{"compound": "Tb₄Ga₂O₉", "space_group": "P2₁/c, No. 14", "method": "r2SCAN meta-GGA", "remark": "4f levels left out", "theoretical E_gap [eV]": 4.17}
{"compound": "thoreaulite (SnTa₂O₆)", "method": "Meep, on r2SCAN with the gap of HSE06", "metalens zone efficiency at 532 nm [%]": 54}
{"compound": "AgHgInS₃", "space_group": "C222₁, No. 20", "method": "r2SCAN+rVV10", "calculated density [g/cm^3]": 5.93, "energy relative to competing phases [meV/atom]": 15, "energy of cohesion [eV atom⁻¹]": 3.07}
{"compound": "Pt7Ga", "space_group": "Fm-3m", "system": "(110) surface", "method": "r2SCAN meta-GGA", "surface energy [J/m²]": 1.82}
{"compound": "Cu3GeSe4", "space_group": "I-42m", "method": "linear response in r2SCAN", "electron-phonon coupling constant λ (r2SCAN)": 0.25}
{"compound": "GeSe", "space_group": "C2/m, No. 12", "lab value": "GeSe (Pnma): smallest direct gap 1.15 eV (single crystal, room-temperature absorption); GeSe (orthorhombic, Pnma): band gap 1.16 eV", "method": "HSE06 hybrid DFT", "theoretical minimum direct energy gap [eV]": 1.57, "theoretical E_g (with SOC) [eV]": 0.88}
{"compound": "ThZr₃O₈", "space_group": "P4̄2m, No. 111", "method": "HSE06 hybrid DFT", "theoretical E_gap [eV]": 5.12}
{"compound": "Bi₂O₃", "space_group": "C2/m, No. 12", "lab value": "Bi2O3 (P-421c): volume 16.91 Å³/atom (diffraction)", "method": "r2SCANh", "volume [A^3/atom]": 15.8}
{"compound": "CuMoO₄-III", "space_group": "P1̄, No. 2", "method": "Boltzmann equation in r2SCAN+U", "proportion of κ_lat due to intermode phonon tunnelling at 300 K (Boltzmann transport, r²SCAN+U) [%]": 6.74, "average phonon linewidth-to-frequency ratio at 300 K from the Boltzmann transport equation with r2SCAN+U [%]": 2.11}
{"compound": "NaAsSeS", "space_group": "Pm, No. 6", "method": "r2SCAN+rVV10", "G [GPa]": 13, "modulus of elasticity in tension [GPa]": 35}
{"compound": "FeTe₂", "space_group": "Pa3̄, No. 205", "method": "r2SCAN meta-GGA", "net spin moment [μB/atom]": 0.00}
{"compound": "PbIn₂Te₃", "space_group": "Immm, No. 71", "method": "r2SCAN+rVV10", "formation energy per atom [eV atom⁻¹]": -0.39}
{"compound": "rhombohedral CuScO₂", "method": "r2SCAN+rVV10", "formation energy per atom [eV atom⁻¹]": -2.62}
{"compound": "NaMgPO₄", "space_group": "P6₃, No. 173", "method": "DFT (PBEsol)", "lowest eigenvalue of the piezoelectric strain tensor d_3jk (field along polar axis 3) [pC/N]": -2.8, "max. thickness-shear k² [%]": 3.7, "maximum effective transverse piezoelectric coefficient e31,f [C/m²]": 0.30, "maximum energy harvesting figure of merit e31,f²/ε [GPa]": 1.5}
{"compound": "Li₁₂Mg₄Pd₅Ge₅Te₃ (0001)", "space_group": "R3m, No. 160", "method": "r2SCAN+rVV10", "surface energy [J/m²]": 0.38}
{"compound": "HoCo3B2", "space_group": "P6/mmm", "lab value": "saturation moment per atom 1.627 μB (magnetization at 4.2 K up to 7 T)", "method": "r2SCAN meta-GGA", "remark": "4f moments left out", "net spin moment [μB/atom]": 0.00}
{"compound": "NiCrO2", "space_group": "C2/m", "method": "r2SCAN meta-GGA", "B_0 [GPa]": 171}
{"compound": "Cs₂SnO₃", "space_group": "Cmcm, No. 63", "system": "temperature: 300", "method": "r2SCAN meta-GGA", "κ_ph ∥ c (300 K, BTE, r2SCAN) [W/mK]": 2.28}
{"compound": "WO₃", "space_group": "I4̄3m, No. 217", "lab value": "WO3 (P21/c): volume 13.22 Å³/atom (diffraction)", "method": "r2SCAN meta-GGA", "volume [A^3/atom]": 13.9}
{"compound": "PdPt₂P₆", "space_group": "Pbca, No. 61", "method": "r2SCAN+rVV10", "volume [A^3/atom]": 15.6}
{"compound": "Ga3W2Mo2Se11", "space_group": "C2", "method": "r2SCAN meta-GGA", "optical dielectric constant calculated with r2SCAN": 9.76}
{"compound": "Sb₄TeSe₅ (101̄7)", "space_group": "R3̄m, No. 166", "method": "r2SCAN+rVV10", "surface energy [J/m²]": 0.35}
{"compound": "ZnGaAsS", "space_group": "R3m, No. 160", "method": "HSE06 hybrid DFT", "N_v*K* (electrons, HSE06)": 0.9, "minimum eigenvalue of the electron effective mass tensor at the HSE06 level [m_e]": 0.14, "largest principal electron effective mass (HSE06) [m_e]": 0.15, "minimum same-k energy spacing from the lowest conduction band to the next near the conduction band minimum in HSE06 [eV]": 0.58, "assured n-type complexity factor calculated with the HSE06 hybrid functional": 0.9, "assured DOS mass m_d* for electrons from HSE06 [m_e]": 0.14}
{"compound": "GdB₃O₆", "space_group": "R3̄c, No. 167", "lab value": "GdB3O6 (C2/c): volume 9.81 Å³/atom (diffraction)", "method": "r2SCAN meta-GGA", "volume [A^3/atom]": 12.9}
{"compound": "Hf₂TiTaAl₃", "space_group": "P6mm, No. 183", "method": "r2SCAN meta-GGA", "mean linear thermal expansion coefficient at 300 K within the full quasi-harmonic approximation (r2SCAN) [ppm/°C]": 7.7, "degree of cancellation of the positive thermal expansivity contribution by negative-γ phonon modes at T = 300 K (r2SCAN meta-GGA) [%]": 0.00}
{"compound": "AlTi₃N₄", "space_group": "Pm3̄m, No. 221", "method": "r2SCAN meta-GGA", "superconducting gap variation across the Fermi surface (r2SCAN, SOC-corrected where applicable) [%]": 96, "London magnetic penetration depth of the defect-free crystal [nm]": 39, "intrinsic coherence length ξ_0 (r²SCAN, SOC-corrected where applicable) [nm]": 52, "product λ⟨ω²⟩ of EPC constant and mean square phonon frequency in r2SCAN, with any SOC correction [meV²]": 1119, "logarithmic average phonon frequency ω_log in r2SCAN, including any spin-orbit correction [meV]": 30.6}
{"compound": "Ta₂FeNi₄", "space_group": "C2/m, No. 12", "method": "r2SCAN meta-GGA", "largest atomic magnetic moment [μB]": 2.13, "saturation magnetization [T]": 0.23, "magnitude of the spin polarization at the Fermi level [%]": 26, "magnetic energy difference ΔE = E_other − E_FM (lowest-energy other order) [meV per magnetic atom]": 33}
{"compound": "InGeAsSe", "space_group": "R3m", "system": "temperature: 300, bands: hse06, carriers: electrons, doping: 19", "method": "strained cells' stresses (r2SCAN+rVV10)", "longitudinal elastic constant supplied to AMSET [GPa]": 58}
{"compound": "Sc₄AlN₄", "space_group": "I4/m, No. 87", "method": "r2SCAN meta-GGA", "theoretical E_gap [eV]": 0.00}
{"compound": "Nb₃V₃O₈", "space_group": "Pmn2₁, No. 31", "method": "r2SCAN+U", "formation energy per atom [eV atom⁻¹]": -2.47}
{"compound": "Ba2CuGa3", "space_group": "P-6m2", "method": "r2SCAN+rVV10", "B_0 [GPa]": 44}
{"compound": "Mg₂GaSbTe₂ (011̄4)", "space_group": "P3m1, No. 156", "method": "r2SCAN+rVV10", "surface energy [J/m²]": 0.50}